Simulation summary

SevenNet-l3i5 (machine-learned potential) gives In3Al2P4Sb (space group R3m) an elastic constant C44 of 31.24 GPa, a Poisson's ratio (Hill average) of 0.269, a Vickers hardness (empirical estimate) of 5.158 GPa, a longitudinal speed of sound in a polycrystal of 5.122 km/s, a transverse speed of sound in a polycrystal of 2.880 km/s and an elastic Debye temperature of 322.2 K.
r2SCAN gives Hf2N2Se (space group P63/mmc) an onset of strong absorption (10 per μm) of 3.101 eV, a reflectance at 589 nm of 27.05 %, a refractive index at 589 nm of 3.167, an extinction coefficient at 589 nm of 0.001, a refractive index at 193 nm of 2.592 and an extinction coefficient at 193 nm of 2.039.
GFN1-xTB (tight binding) gives ZrSnPt3Se10 (space group P3m1) (remark: doubtful: it relaxed to a cell whose proportions differ from the given one's by over 8%) a density of states within about 0.4 eV of the Fermi level of 0.587 states/eV per atom.
PBEsol+D3(BJ) gives Ca2PbBr6 (space group P-31m) a hole mass (harmonic mean over directions) of 0.784 m_e, a shear modulus (Hill average) of 10.46 GPa, a Young's modulus (Hill average) of 27.25 GPa, an elastic constant C11 of 42.43 GPa and an elastic constant C12 of 14.09 GPa.
HSE06 gives BaLa2MgS5 (space group I4/mcm) a calculated smallest direct gap of 2.305 eV.
WC predicts that CaRhSe3 (space group Cmcm) (biaxially strained by +2% in the (001) plane) has a density of states within about 0.2 eV of the Fermi level of 0.603 states/eV per atom.
WC gives ordered TiIn0.8Ga0.2 (space group P4/mmm) (remark: doubtful: it includes the strain energy of another functional's geometry) a formation energy of -0.29 eV per atom.
r2SCAN predicts that Hf3PdNi2 (space group P4/mmm) has a density of states within about 0.2 eV of the Fermi level of 0.864 states/eV per atom, a shear modulus (Hill average) of 36.23 GPa, a Young's modulus (Hill average) of 101.1 GPa, an elastic constant C11 of 197.2 GPa, an elastic constant C12 of 136.5 GPa and an elastic constant C13 of 143.9 GPa.
LDA predicts that hexagonal close-packed titanium has a volume of 16.2 Å³ per atom. Experimentally, Ti (P63/mmc) has a volume of 17.64 Å³/atom (diffraction).
r2SCAN+D3(BJ)-ATM predicts that Zr2MoGe2 (space group P4/mbm) has a density of states within about 0.2 eV of the Fermi level of 0.304 states/eV per atom.
r2SCAN gives VSnS3Se (space group Ima2) (biaxially strained by +1% in the (001) plane) a density of states within about 0.4 eV of the Fermi level of 0.455 states/eV per atom, a spin polarisation near the Fermi level of 65.24 %, a largest spin moment on one atom of 1.267 μB, an energy relative to the unstrained cell of 1.082 meV/atom and a mean in-plane stress, positive in tension of 0.816 GPa.
RPA@r2SCAN predicts that GaB4NP4 (space group R3m) has a formation energy of -0.13 eV per atom.
r2SCAN+D3(BJ) gives titanium(IV) selenide (space group P6_3mc) (under 2 GPa) a change in volume of -4.957 %.
PBEsol gives MoRh8 (space group I4/mmm) (biaxially strained by -2% in the (001) plane) a calculated band gap of 0.00 eV.
PBEsol gives Ag3CuSe2 (space group R32) (biaxially strained by -0.5% in the (11-20) plane) a density of states within about 0.2 eV of the Fermi level of 0.052 states/eV per atom, an energy relative to the unstrained cell of 0.319 meV/atom and a mean in-plane stress, positive in tension of -0.484 GPa.
optPBE-vdW predicts that Fe2CoPd3 (space group P2/m) has a volume of 13.8 Å³ per atom.
LDA predicts that IrRhSn4 (space group P4/mmm) (remark: doubtful: it includes the strain energy of another functional's geometry) has a formation energy of -0.36 eV per atom.
HSE06 predicts that HfRhPb (space group Pnma) (under uniaxial strain of +1.5% in the [100] direction) has a density of states within about 0.4 eV of the Fermi level of 0.454 states/eV per atom.
PBEsol predicts that KMg4PAs2 (space group P4/mmm) (under 2 GPa) has a hole mass (harmonic mean over directions) of 0.519 m_e.
LAK gives ScHfN (space group P-6m2) (under 10 GPa) a density of states within about 0.2 eV of the Fermi level of 0.320 states/eV per atom.
r2SCAN predicts that La2Rh4FeAs3 (space group P-4m2) (remark: doubtful) has a spin polarisation near the Fermi level of -27.06 % and a largest spin moment on one atom of 3.062 μB.
r2SCAN predicts that Mn8Al (space group I4/mmm) (remark: doubtful) has a calculated band gap of 0.00 eV.
SCAN+rVV10 predicts that carbon dioxide (space group P4_2/mnm) (under 1 GPa) has a mean electron effective mass of 0.75 electron masses.
r2SCAN predicts that AgCu5 (space group R32) (keeping the RhCu5 lattice) has a mean distance to the nearest neighbour of 2.530 Å and a mean distance from the Ag site to its 12 nearest neighbours of 2.573 Å.